Simulation summary

Formula & Symmetry & Case & experimental value & Functional & Remark & Result \\
\hline
Pd3In & Pm-3m & +1.2% biaxial strain in the (110) plane & - & DFT-r2SCAN & - & volumetric mass density 11.08 g/cc; mean nearest-neighbor separation 2.799 angstrom; shortest bond length from Pd to its first coordination sphere 2.799 angstrom; maximum first-shell bond length around palladium 2.866 angstrom; lattice strain perpendicular to the (110) planes -1.193 % \\
C₅₀H₄₈N₆S₂ & P1̄, #2 & - & - & rVV10 & - & volumetric mass density 1.293 g/cc; mean nearest-neighbor separation 1.154 angstrom; unit-cell edge length a 9.505 angstrom; unit-cell parameter b 10.70 angstrom; unit-cell parameter c 11.16 angstrom; average S-site bond length (first coordination sphere) 1.671 angstrom \\
Be₂Si₂P₃As & Pm, #6 & P1 configuration, 50% heteroatomic pairs & - & DFT-HSE06 & - & volumetric mass density 2.947 g/cc; mean nearest-neighbor separation 2.188 angstrom; unit-cell edge length a 6.296 angstrom; unit-cell parameter b 7.286 angstrom; unit-cell parameter c 6.309 angstrom; angle β between the conventional lattice vectors a and c 109.5 degrees \\
HfH₄ & C2/c, #15 & at 2 GPa & - & r²SCAN+D3(BJ) & - & volumetric mass density 9.668 g/cc; mean nearest-neighbor separation 1.874 angstrom; avg. NN distance at the Hf site (4 neighbors) 1.954 angstrom \\
ScTaMoIr & F4̄3m, #216 & - & - & DFT-r2SCAN & - & volumetric mass density 12.95 g/cc; mean nearest-neighbor separation 2.777 angstrom; unit-cell edge length a 6.413 angstrom; avg. NN distance at the Sc site (8 neighbors) 2.777 angstrom \\
B2 FeCo & Pm3̄m, #221 & - & density = 8.23 g/cm³ (wairauite, calculated from X-ray cell), a = 2.856 Å & DFT-r2SCAN & - & volumetric mass density 8.338 g/cc; mean nearest-neighbor separation 2.458 angstrom; unit-cell edge length a 2.838 angstrom; avg. NN distance at the Fe site (12 neighbors) 2.585 angstrom \\
MgNi₅Al₂ & I4/mmm, #139 & - & - & DFT-r2SCAN & - & volumetric mass density 6.591 g/cc; mean nearest-neighbor separation 2.441 angstrom; unit-cell edge length a 3.945 angstrom; unit-cell parameter c 12.04 angstrom; avg. NN distance at the Ni site (12 neighbors) 2.590 angstrom \\
Ba₆Cr₃O₁₄ & P3, #143 & - & - & DFT-r2SCAN & - & volumetric mass density 5.077 g/cc; mean nearest-neighbor separation 1.980 angstrom; unit-cell edge length a 9.446 angstrom; unit-cell parameter c 5.096 angstrom; average Cr-site bond length (first coordination sphere) 1.785 angstrom \\
SrTlO₆Cl & P312, #149 & - & - & DFT-HSE06 & doubtful: two programs disagree under PBEsol & volumetric mass density 5.729 g/cc; mean nearest-neighbor separation 1.824 angstrom; unit-cell edge length a 5.271 angstrom; avg. NN distance at the Cl site (6 neighbors) 1.665 angstrom \\
Nb₂SN & P6₃/mmc, #194 & - & - & DFT-PBEsol & - & volumetric mass density 7.298 g/cc; mean nearest-neighbor separation 2.275 angstrom; unit-cell edge length a 3.278 angstrom; unit-cell parameter c 11.34 angstrom; avg. NN distance at the N site (6 neighbors) 2.167 angstrom \\
InRuNi₂C & P4/mmm, #123 & - & - & DFT-r2SCAN & - & volumetric mass density 9.471 g/cc; mean nearest-neighbor separation 2.119 angstrom; unit-cell edge length a 3.898 angstrom; unit-cell parameter c 3.985 angstrom; avg. NN distance at the In site (12 neighbors) 2.777 angstrom \\
Hg₃Cd₃SSe₅ & P3m1, #156 & - & - & DFT-r2SCAN & - & volumetric mass density 6.580 g/cc; mean nearest-neighbor separation 2.641 angstrom; unit-cell edge length a 4.331 angstrom; unit-cell parameter c 21.22 angstrom; avg. NN distance at the Hg site (4 neighbors) 2.649 angstrom \\